Computed values

O3-type NaCrS2, (11-20) slab, 8.8 Å film
functional: r2SCAN+rVV10
calculated E_gap: 0.48 eV

BiTeI (P63mc, No. 186), isolated sheet, 1 layer
functional: PBE0@PBE
calculated E_gap: 2.77 eV
measured: BiTeI (trigonal layered ambient-pressure phase, P3m1): band gap = 0.38 eV

WSTe (R3m), sheet, 1 layer
functional: hybrid DFT (HSE06)
calculated E_gap: 1.85 eV

CoNi2Al3 (P-3m1, No. 164)
functional: DFT (PBEsol)
calculated E_gap: 0.00 eV

ordered InTe0.5Se0.5 (P3m1, No. 156), isolated sheet, 2 layers
functional: HSE06@PBE
calculated E_gap: 1.38 eV

wurtzite MgTe
functional: HSE06@PBE
calculated E_gap: 3.24 eV
measured: band gap = 3.49 eV (β, wurtzite, direct)

SbI3Cl8 (P-1)
functional: PBEsol+D3
calculated E_gap: 0.90 eV

AlB3N4, sheet
functional: hybrid DFT (HSE06)
calculated E_gap: 5.08 eV